First-principles data

* monoclinic Lu2Si2O7 in C2/m, #12: HSE06 hybrid DFT calculated band gap 6.5 eV [measured: optical gap 7.15 eV (10 K, exciton peak in synchrotron VUV luminescence excitation)]
* rhombohedral Ga3AlN3Sb in R3m, #160: r2SCAN meta-GGA D(E) averaged from about 0.2 eV below to about 0.2 eV above EF 0.243 states/eV per atom
* L21 TiCu2Al, +2% (110) biaxial strain, out-of-plane dimension fixed: r2SCAN meta-GGA lowest zone-centre optic mode frequency (negative when imaginary) 124.7 1/cm
* Cd2BeSeTe2 in P3m1: r2SCAN meta-GGA mean atomic volume 29 Å³ per atom
* monoclinic CaFeOSe in P21, #4: r2SCAN meta-GGA a-axis lattice constant 3.900 Å, b 5.894 Å, lattice parameter c 6.831 Å, D_calc 4.212 g/cm3, avg. NN distance rNN 2.165 Å, β (conventional cell) 106.5 degrees
* trigonal BeS in P-3m1, #164: r2SCAN+rVV10 mean atomic volume 16 Å³ per atom
* monoclinic K2SrI4 in C2/m, #12: r2SCAN meta-GGA D_calc 3.385 g/cm3, avg. NN distance rNN 3.320 Å, a-axis lattice constant 16.43 Å, b 4.880 Å, lattice parameter c 9.257 Å, β (conventional cell) 117.2 degrees
* K2NiF4-type Rb2MgF4 in I4/mmm: MACE-MPA-0 (machine-learned potential) mean atomic volume 17 Å³ per atom
* rhombohedral In4AlSb5 in R3m, #160: r2SCANh calculated min. direct gap 0.783 eV
* Sb in I4/mmm: DFT (PBEsol) D(E) averaged from about 0.2 eV below to about 0.2 eV above EF 0.670 states/eV per atom, mean Fermi speed 14.04 10⁵ m/s
* tetragonal ScTe in P4/nmm, #129: WC (remark: doubtful: it includes the strain energy of another functional's geometry) formation energy -1.2 eV atom⁻¹
* tetragonal In2Ga2P3As in P-4m2, #115: r2SCAN meta-GGA a-axis lattice constant 4.038 Å, lattice parameter c 11.54 Å, D_calc 4.741 g/cm3, avg. NN distance rNN 2.459 Å